{"formula": "B1 cadmium(II) oxide", "case": "+1.6% biaxial strain in the (001) plane, other dimensions held", "xc": "WC", "density of states within about 0.2 eV of the Fermi level [states/eV per atom]": 0.240, "mean Fermi velocity [10⁵ m/s]": 2.219}
{"formula": "monoclinic Zr3Nb3C4", "sg": "C2", "xc": "HSE06", "theoretical band gap [eV]": 0.00}
{"formula": "monoclinic BaSrMo2O8", "sg": "Pm", "case": "+0.8% biaxial strain in the (100) plane", "xc": "HSE06", "longest distance from Mo to its first shell of neighbours [Å]": 1.785, "strain normal to the (100) plane [%]": -0.886}
{"formula": "Sr2PdAgN", "sg": "P4/mmm", "xc": "PBEsol", "remark": "without LO-TO splitting", "highest zone-center phonon frequency [cm⁻¹]": 683}
{"formula": "orthorhombic CrCo2", "sg": "Immm", "xc": "MACE-MPA-0 (machine-learned potential)", "formation energy [eV per atom]": 0.07}
{"formula": "tetragonal lutetium monotelluride", "sg": "P4/nmm", "experiment": "LuTe (Fm-3m): volume 26.48 Å³/atom (diffraction)", "xc": "PBEsol", "volume [Å³ per atom]": 26.0}
{"formula": "WAl5", "sg": "R32", "case": "+3.6% uniaxial strain along [1-100]", "xc": "SCAN", "theoretical band gap [eV]": 0.00}
{"formula": "monoclinic sodium metazirconate", "sg": "C2/c", "case": "on the lattice of Na2TiO3", "experiment": "unstrained Na2ZrO3 (C2/c): refractive index 1.8 (at 589 nm, greatest principal value)", "xc": "PBEsol", "lowest optical phonon at the zone centre (negative if imaginary) [cm⁻¹]": 129.6, "mean electronic relative permittivity": 3.160, "long-wavelength refractive index (mean over directions)": 1.778}
{"formula": "WMoO4", "sg": "Imm2", "xc": "PBEsol", "lowest optical phonon at the zone centre (negative if imaginary) [cm⁻¹]": -180.6}
{"formula": "tetragonal ZrRhAg2", "sg": "I4/mmm", "xc": "SevenNet-l3i5 (machine-learned potential)", "elastic constant C44 [GPa]": 46.60, "Poisson's ratio (Hill average)": 0.391, "longitudinal speed of sound in a polycrystal [km/s]": 4.127, "transverse speed of sound in a polycrystal [km/s]": 1.745, "elastic Debye temperature [K]": 224.9}
{"formula": "orthorhombic Sc3InBN5", "sg": "Imm2", "xc": "r2SCAN", "density [g/cm³]": 4.808, "mean distance to the nearest neighbour [Å]": 2.015, "lattice constant a [Å]": 3.125, "lattice constant b [Å]": 4.213, "lattice constant c [Å]": 17.34, "mean distance from the B site to its 6 nearest neighbours [Å]": 2.217}
{"formula": "hexagonal ZrTiC", "sg": "P-62m", "xc": "PET-OMat-S (machine-learned potential)", "volume [Å³ per atom]": 13.4}
{"formula": "trigonal Ni3Co2Cu", "sg": "P-3m1", "case": "on the lattice of Ti3Co2Cu", "xc": "LDA", "theoretical band gap [eV]": 0.00}
{"formula": "ScAlN2", "sg": "I41/amd", "case": "-0.75% biaxial strain in the (001) plane", "xc": "GLLB-SC", "theoretical smallest direct gap [eV]": 2.704}
{"formula": "hexagonal Mg2CoSn", "sg": "P63/mmc", "xc": "HSE06", "density of states within about 0.2 eV of the Fermi level [states/eV per atom]": 0.392, "shear modulus (Hill average) [GPa]": 44.62, "Young's modulus (Hill average) [GPa]": 113.2, "elastic constant C11 [GPa]": 162.8, "elastic constant C12 [GPa]": 90.32, "elastic constant C13 [GPa]": 37.30}
{"formula": "tetragonal Mg2ZrAu4Ge", "sg": "P4/mmm", "xc": "SevenNet-0 (machine-learned potential)", "remark": "without LO-TO splitting", "highest zone-center phonon frequency [cm⁻¹]": 246}